Simulation summary

formula & symmetry & system & measured & method & remark & result \\
\hline
MgAgLuB6 & Amm2 & - & - & PET-OMAD-S (machine-learned potential) & - & bulk modulus 159 GPa \\
GeSnO4 & P21/c & (001) surface, film 10.3 angstroms in thickness & - & PBE & - & ionization energy 7.2 eV \\
CGe4Si7 & Cm & - & - & GFN1-xTB (tight binding) & - & density of states within about 0.4 eV of the Fermi level 0.140 states/eV per atom \\
InGaTe2 & I222 & - & - & MACE-MPA-0 (machine-learned potential) & doubtful: the cell and its end members may not have kept one structure & energy of mixing from InTe and GaTe in the I4/mcm structure 10.39 meV/atom \\
Ga2AlAsSb2 & Imm2 & (100) surface, 6.4 Å film & - & PBEsol+D3(BJ) & doubtful & work function 4.7 eV \\
MnP-type tungsten monophosphide & Pnma & - & volume 14.39 Å³/atom (diffraction) & PBE & - & volume 15 Å³ per atom \\
TaNbO5 & Cm & (010) surface, film 7.7 angstroms in thickness & - & vdW-DF-C09 & - & ionization energy 6.3 eV \\
wurtzite CdSe & P63mc & - & shear modulus 15.3 GPa, Young's modulus 42 GPa, C11 74 GPa (single crystal, 298 K), C12 45.2 GPa, C13 39.3 GPa (hexagonal, single crystal, constant electric field), C33 84.5 GPa (at room temperature, on a single crystal) & Stillinger-Weber (force field) & - & shear modulus (Hill average) 31.29 GPa; Young's modulus (Hill average) 78.57 GPa; elastic constant C11 97.10 GPa; elastic constant C12 33.84 GPa; elastic constant C13 29.65 GPa; elastic constant C33 101.3 GPa \\
Sc2InAlO6 & R3 & Ti substituting for Sc (site 1 of 2), 1 in 8 & - & PBEsol & - & lattice constant a 5.227 Å; lattice constant c 13.97 Å; mean distance from the doped site to its 6 nearest neighbours 2.057 Å; change in volume per atom -0.455 % \\
NbW2MoS8 & Pmm2 & - & - & LDA & - & density of states within about 0.4 eV of the Fermi level 0.225 states/eV per atom \\
ScBi2AlO6 & R3 & Sn_Bi center (site 1 of 2), 1 out of 6 & - & LDA & doubtful & calculated widest gap near the Fermi level 1.285 eV \\
ilmenite lithium metaniobate & - & (0001) surface, film 4.7 angstroms in thickness & - & PBE & - & ionization energy 6.8 eV \\